Simulation summary

Formula & Space group & System & measured & Theory & Remark & Calculated VBM–CBM gap [eV] \\
\hline
orthorhombic CaPbTi₂O₆ & No. 26 & - & - & HSE06 hybrid DFT & - & 3.35 \\
BeHCl & Cmc21 & - & - & r2SCAN+rVV10 & - & 6.05 \\
triclinic SnV₄O₁₂ & No. 2 & - & - & HSE06 hybrid DFT & - & 4.01 \\
wurtzite magnesium telluride & No. 186 & - & band gap 3.49 eV (β, wurtzite, direct) & HSE06+D3 & - & 3.57 \\
monoclinic Hg₂BeTe₃ & No. 9 & - & - & HSE06 hybrid DFT & - & 1.16 \\
monoclinic Zn₂HfO₄ & No. 12 & - & - & HSE06 hybrid DFT & - & 4.56 \\
orthorhombic Fe₃Al₂B₂ & No. 65 & - & - & r2SCAN meta-GGA & - & 0.00 \\
rhombohedral CaBi₂Te₄ & No. 166 & start: r²SCAN & - & GW (G₀W₀@r2SCAN) & - & 1.36 \\
tetragonal KCuZnTe₂ & No. 119 & - & - & r2SCAN+rVV10 & - & 1.36 \\
monoclinic CdSb₄O₉ & No. 13 & - & - & HSE06 hybrid DFT & - & 3.36 \\
tetragonal Sr₄ZrTi₃O₁₂ & No. 107 & - & - & r2SCAN meta-GGA & - & 2.57 \\
orthorhombic MgMnFe & No. 38 & - & - & r2SCAN meta-GGA & - & 0.00 \\
monoclinic PbAl₄O₇ & No. 15 & - & - & HSE06 hybrid DFT & - & 4.98 \\
double perovskite Ba₂NiMoO₆ & - & - & - & HSE06 hybrid DFT & - & 3.59 \\
K2NiF4-type barium orthostannate & - & - & - & an optimally tuned hybrid with spin-orbit coupling & - & 5.02 \\
triclinic Fe₂Ti₂O₇ & No. 2 & - & Fe2Ti2O7 (phase not stated): optical gap 2.5 eV & r2SCAN+U & - & 2.38 \\
praseodymium indate perovskite & - & - & - & HSE06 hybrid DFT & 4f levels left out & 4.28 \\
tetragonal CuIn₃Sb₂Te₂ & No. 115 & - & - & HSE06 hybrid DFT & - & 0.56 \\
monoclinic zirconium phosphate sulfate & No. 7 & - & - & HSE06 hybrid DFT & - & 6.31 \\
orthorhombic ScPtGa & No. 62 & - & - & r2SCAN+rVV10 & - & 0.00 \\
orthorhombic Ag₂GeS₃ & No. 36 & - & band gap 1.98 eV (optical absorption edge) & DD-r2SCANH with spin-orbit coupling & - & 1.79 \\
tetragonal AgAlSnSe₄ & No. 82 & - & AgAlSnSe4 (tetragonal): band gap 1.85 eV & TASK & - & 2.14 \\
Sr4CaO5 & R-3m & - & - & PBE0 & - & 5.56 \\
monoclinic Sc₆C₃Se₂ & No. 12 & - & - & DFT-LDA & - & 0.00 \\